Simulation summary

We ran DFT-r2SCAN on Hf5CuAu3 [I4mm] and found that its bulk modulus B0 is 142 GPa. We ran r2SCAN+rVV10 on Cd2BeTe3 [P2_1/c] and found that its bulk modulus B0 is 41 GPa. We ran DFT-r2SCAN on Na3Ni2O6 [C2/m] and found that its bulk modulus B0 is 111 GPa. When BaPtAl [P213] is calculated with DFT-r2SCAN, the bulk modulus B0 is 58 GPa. When SrGeN2 [P2_1/c] is calculated with DFT-r2SCAN, the bulk modulus B0 is 99 GPa. When BaAuC6 [Immm] is calculated with r2SCAN+rVV10, the bulk modulus B0 is 83 GPa. When Ba5Bi2Te2 [R-3m] is calculated with r2SCAN+rVV10, the bulk modulus B0 is 24 GPa. When MgIn4Sn2Te5I4 [P3m1] is calculated with DFT-r2SCAN, the bulk modulus B0 is 14 GPa. When ZrO2 (P21/c) is measured, the bulk modulus is 187 GPa (single crystal, average of single-crystal elastic constants from Brillouin scattering). When ZrO2 [P21/m] is calculated with DFT-r2SCAN, the bulk modulus B0 is 97 GPa. We ran r2SCAN+U on Mn15O16 [Immm] and found that its bulk modulus B0 is 148 GPa. When BaY2Hf4Se12 [P-31m] is calculated with r2SCAN+rVV10, the bulk modulus B0 is 34 GPa. When TaNbPb [P4/nmm] is calculated with DFT-r2SCAN, the bulk modulus B0 is 73 GPa. When CsSc12Si2Te12 [P-3m1] is calculated with r2SCAN+rVV10, the bulk modulus B0 is 62 GPa. We ran r2SCAN+rVV10 on BiInTeO6 [P312] and found that its bulk modulus B0 is 142 GPa. When Au3InO6 [C2/m] is calculated with DFT-r2SCAN, the bulk modulus B0 is 80 GPa. We ran DFT-r2SCAN on Ta16Au3C8Sb3 [Imm2] and found that its bulk modulus B0 is 206 GPa. We ran DFT-PBEsol on NaCaPr6Ni16In16 [C2/m] and found that its bulk modulus B0 is 82 GPa. When RbIr4Al3Sb [P4/nmm] is calculated with r2SCAN+rVV10, the bulk modulus B0 is 53 GPa. When TlSbTeO6 [P-31c] is calculated with DFT-r2SCAN, the bulk modulus B0 is 61 GPa. We ran r2SCAN+rVV10 on CsGaSb2 [P4_2/mnm] and found that its bulk modulus B0 is 26 GPa. We ran r2SCAN+rVV10 on Cs2HgSnTe4 [I-42m] and found that its bulk modulus B0 is 19 GPa. We ran DFT-r2SCAN on Ba20OTe19 [P-1] and found that its bulk modulus B0 is 28 GPa. We ran DFT-r2SCAN on perovskite ZnGeO3 [Pnma] and found that its bulk modulus B0 is 233 GPa. We ran r2SCAN+rVV10 on K2BiSbTe4 [R-3m] and found that its bulk modulus B0 is 30 GPa. We ran DFT-r2SCAN on GdMg11Si12O35N [Pm] and found that its bulk modulus B0 is 220 GPa. We ran DFT-r2SCAN on BaAc2Al2TiO9 [Cmmm] and found that its bulk modulus B0 is 192 GPa. We ran DFT-r2SCAN on Na2Mo3S4 [P-1] and found that its bulk modulus B0 is 53 GPa. We ran DFT-r2SCAN on MgSb2S4 [C2/m] and found that its bulk modulus B0 is 21 GPa. When NaSn2F5 [P4_2/nbc] is calculated with DFT-r2SCAN, the bulk modulus B0 is 23 GPa. When GaTh2N2 [P4/nmm] is calculated with DFT (LDA), the bulk modulus B0 is 172 GPa. When rocksalt YO is calculated with DFT-r2SCAN, the bulk modulus B0 is 155 GPa. We ran DFT-r2SCAN on Pb2Sc12N8S3 [P-6m2] and found that its bulk modulus B0 is 125 GPa.